DFT results

orthorhombic PtPdSi2 [Pmn21] (+3.38% shear, axes [001] and [100]) was studied in RPBE, where its density of states within about 0.2 eV of the Fermi energy equals 0.239 states/eV per atom. Within rSCAN, hexagonal Zr2InB [P63/mmc] (+4.5% shear, axes [11-20] and [1-100]) is found to have a density of states within about 0.2 eV of the Fermi energy of 0.597 states/eV per atom. orthorhombic CsGaOTe [Pmm2] was studied in rSCAN, where its density of states within about 0.2 eV of the Fermi energy equals 0.174 states/eV per atom and its Fermi-surface average of vF equals 9.574 10⁵ m/s. V2SeTe3 [P3m1] was studied in LDA, where its density of states within about 0.2 eV of the Fermi energy equals 0.522 states/eV per atom, its spin polarization ratio near the Fermi energy equals -27.99 % and its highest spin magnetic moment among all atomic sites equals 0.900 Bohr magnetons. Within r2SCAN, TiNbRu2 [P4/mmm] is found to have a density of states within about 0.2 eV of the Fermi energy of 0.695 states/eV per atom and a Fermi-surface average of vF of 3.677 10⁵ m/s. Within optB86b-vdW, cubic InAlO3 [Pm-3m] is found to have a density of states within about 0.2 eV of the Fermi energy of 0.268 states/eV per atom. Within PBEsol, tetragonal CeLaSb2Te2 [P4mm] (uniaxially strained by -0.5% along [100]) (remark: doubtful) is found to have a density of states within about 0.2 eV of the Fermi energy of 1.036 states/eV per atom and a spin polarization ratio near the Fermi energy of 71.80 %. Within PBEsol, B2 MgSc [Pm-3m] is found to have a density of states within about 0.2 eV of the Fermi energy of 1.224 states/eV per atom, a Fermi-surface average of vF of 3.058 10⁵ m/s, a direction-averaged Drude plasma frequency of 4.291 eV and a (ρλ)_avg over directions of 9.940 10⁻¹⁶ Ω m². Co [Fm-3m] was studied in PBE+rVV10L, where its density of states within about 0.2 eV of the Fermi energy equals 1.173 states/eV per atom, its Fermi-surface average of vF equals 3.730 10⁵ m/s, its spin polarization ratio near the Fermi energy equals -74.24 %, its isotropic shear modulus μ (Hill approximation) equals 106.7 GPa, its Hill Young's modulus EH equals 275.6 GPa and its elastic stiffness constant C11 equals 306.0 GPa. As measured, it has a Young's modulus of 199.7 GPa (β (fcc), 298 K) and a C11 of 225 GPa (298 K). As measured, Co (ε, hexagonal, P63/mmc) has a shear modulus of 76 GPa. rhombohedral PtCu4 [R-3m] ((0001) plane strained biaxially by +1.5%) was studied in PBEsol, where its density of states within about 0.2 eV of the Fermi energy equals 0.343 states/eV per atom and its mean in-plane stress σ∥ (positive = tensile) equals 4.926 GPa. Ti5Te4 [I4/m] was studied in PBEsol, where its density of states within about 0.2 eV of the Fermi energy equals 0.728 states/eV per atom. Within LDA, B2 NiAl (at 2.5 gigapascals) is found to have a density of states within about 0.2 eV of the Fermi energy of 0.390 states/eV per atom and a Fermi-surface average of vF of 7.678 10⁵ m/s.